DFT results

Calculations on ordered Sc0.5Ga0.5N (space group #156) with rSCAN yield an average electron effective mass of 0.28 m₀.
With DFT-r2SCAN, we obtain for CoIr3Ni2Si3 (space group #156) a calculated density of 11.30 g/cc, an avg. NN distance r_NN of 2.321 Å, an a-axis lattice constant of 3.816 Å, a c of 9.755 Å and an Ir-site bond distance averaged over the first neighbor shell of 2.619 Å.
With rev-vdW-DF2, we obtain for ordered W0.5Mo0.5S2 (space group #187) (under 1.5 GPa) a calculated smallest direct gap of 1.589 eV. Measurements on W0.5Mo0.5S2 (alloy, 2H, P63/mmc) at ambient pressure find a smallest direct gap of 1.94 eV (80 K, reflectance spectroscopy).
Calculations on ThIn4C4 (space group I4/m) with DFT-PBEsol yield an elastic tensor component C33 of 298.1 GPa, an elastic tensor component C44 of 39.14 GPa, a polycrystalline Poisson's ratio ν (Hill average) of 0.311, a longitudinal wave velocity of the polycrystalline aggregate of 4.840 km s⁻¹, a speed of sound (shear waves, polycrystal) of 2.535 km s⁻¹ and a Debye temperature from elastic wave velocities of 335.0 K.
Calculations on Sc2Ga2AlN5 (space group #160) with SevenNet-0 (machine-learned potential) (remark: without LO-TO splitting) yield an ω_max(Γ) of 722 1/cm.
Calculations on ErScAuGa (space group #216) with PET-OMat-S (machine-learned potential) yield a lowest optical phonon frequency at Γ (imaginary shown as negative) of 36.35 1/cm.
Calculations on Be2RuPt (space group #123) with r²SCAN+rVV10 yield a N(E) within ~0.2 eV of E_F of 0.575 states/eV per atom and a mean carrier speed at the Fermi energy of 5.142 10⁵ m/s.
Calculations on Hf2SnSiO8 (space group #119) with DFT-PBEsol yield a mean atomic volume of 12.0 Å³/atom.
Calculations on ordered Sn0.125Si0.875C (space group #160) ([11-20] axis strained uniaxially by +1%) with PET-OMAD-S (machine-learned potential) yield an energy difference ΔE with respect to the unstrained lattice of 1.277 meV atom⁻¹ and an applied uniaxial stress (σ > 0 for tension) of 3.759 GPa.
Calculations on SnGe3 (space group I-42d) with PET-OMat-S (machine-learned potential) yield an energy relative to the ordered P-4m2 structure of -14.99 meV atom⁻¹.
Calculations on BaSrRu2O6 (space group Imm2) (-2% biaxial strain in the (001) plane) with DFT (LDA) yield a mean atomic volume of 11.6 Å³/atom.
With MACE-MPA-0 (machine-learned potential), we obtain for CoAg3 (space group Pmmm) a mean atomic volume of 16.3 Å³/atom.
With DFT (LDA), we obtain for MnCoPd3Pt3 (space group #25) (under +6.75% shear between [010] and [100]) a total magnetic moment per atom of 0.93 μB per atom.
With DFT-PBEsol, we obtain for MgSiO3 (space group C2/m) a mean atomic volume of 10.0 Å³/atom. Experiment gives MgSiO3 (Pbca) a volume of 10.39 Å³/atom (diffraction).
Calculations on Mn2Fe3 (space group Fmmm) (-2.4% biaxial strain in the (001) plane) with MEAM (force field) yield a mean atomic volume of 11.6 Å³/atom.
Calculations on NbMoCo6 (space group #187) ([0001] axis strained uniaxially by -0.75%) with PET-OMat-S (machine-learned potential) yield an energy difference ΔE with respect to the unstrained lattice of 0.742 meV atom⁻¹ and an applied uniaxial stress (σ > 0 for tension) of -2.746 GPa.